Simulation summary

monoclinic KIn5S8 (C2/m, no. 12); r2SCAN; formation energy -0.88 eV per atom
tetragonal CaGeN2 (I-42d, no. 122), (110) surface; HSE06, as a correction to r²SCAN+rVV10; ionisation energy by HSE06 at the most stable face 4.95 eV; electron affinity by HSE06 0.69 eV
tetragonal Co6AlSi (P4/mmm, no. 123); r2SCAN; elongation of the equilibrium shape 1.002; flatness of the equilibrium shape 1; mean surface energy of the equilibrium shape 2.19 J/m²; formation energy of a 5 nm particle -0.047 eV per atom; sphericity of the equilibrium shape 0.93
tetragonal Mn5Ga2Si (I4/mmm, no. 139); r2SCAN; volume 12.8 Å³ per atom
MgO (Fm-3m), interstitial Na; the study of a defect (r²SCAN, against HSE06's band edges); defect's formation energy in mid-gap, under the growth that favours it 6.43 eV; interstitial's formation energy in mid-gap, from its element 6.43 eV
BaPbSi2O6 (Cmcm); r²SCAN+rVV10; computed band gap 4.41 eV
kyawthuite (BiSbO4) (C2/c, no. 15); r²SCAN+rVV10; formation energy -1.59 eV per atom
MgCdTe2 (P-4m2); r²SCAN+rVV10; binding energy of a hydrogen-like donor 30.1 meV; orbital radius of a hydrogen-like donor 27.6 Å; static permittivity that screens a point charge 8.7
monoclinic In2V2O7 (C2/m, no. 12); r²SCAN+rVV10; shear modulus 49 GPa; Young's modulus 132 GPa
NaCl-type LuTe; r²SCAN+rVV10; net magnetic moment 0.00 μB per atom
cubic TaMn3 (Fm-3m, no. 225), (110) surface; r2SCAN; surface energy 1.89 J/m²
MnGa7(BF4)8 (P1); r2SCAN (remark: the magnetic order is undecided); largest atomic moment 4.34 μB; magnetisation 0.10 T; lead of parallel spins over the best other order 0.0 meV per magnetic atom
rhombohedral Rh4Cu (R-3m, no. 166); r2SCAN; shear modulus 130 GPa; Young's modulus 333 GPa
rhombohedral Y3IrO6 (R-3, no. 148), Zn_{Ir} defect; r²SCAN, against HSE06's band edges; defect's acceptor level, above the valence-band top 0.84 eV; defect's deepest level, from the nearer band edge 0.84 eV
tetragonal RuTaO4 (I41md, no. 109); r2SCAN; formation energy -2.22 eV per atom
hexagonal ZrNiAl (P-62m, no. 189), (11-21) surface, no spin; r2SCAN; surface energy 1.98 J/m²
Sc2SiS (I41/amd), (001) surface; r2SCAN; work function 4.17 eV
orthorhombic Mg4ZnSe5 (Cmc21, no. 36); DD-r²SCANH with spin-orbit coupling; computed band gap 4.18 eV
orthorhombic PrLuSe3 (Pnma, no. 62); r²SCAN+rVV10 (remark: 4f levels left out); computed band gap 2.10 eV [expt.: PrLuSe3 (Cmcm): optical gap = 1.56 eV (at an unstated temperature, by diffuse reflectance)]
orthorhombic LaBN (Cmcm, no. 63); r2SCAN; density 6.33 g/cm³; energy above competing phases 64 meV/atom; cohesive energy 6.18 eV/atom; states at Fermi level 0.28 per eV per atom
V2Ru3Be (P-3m1), (01-12) surface; r2SCAN; surface energy 3.22 J/m²
monoclinic Zr4Zn2O (C2/m, no. 12), (100) surface; r2SCAN; surface energy 1.57 J/m²
monoclinic Y6GaSe3S2 (C2/m, no. 12), (131) surface; r²SCAN+rVV10; surface energy 0.85 J/m²
rhombohedral Co10Ge3O16 (R-3m, no. 166); HSE06; largest atomic moment 2.64 μB; magnetisation 0.00 T; lead of parallel spins over the best other order -29 meV per magnetic atom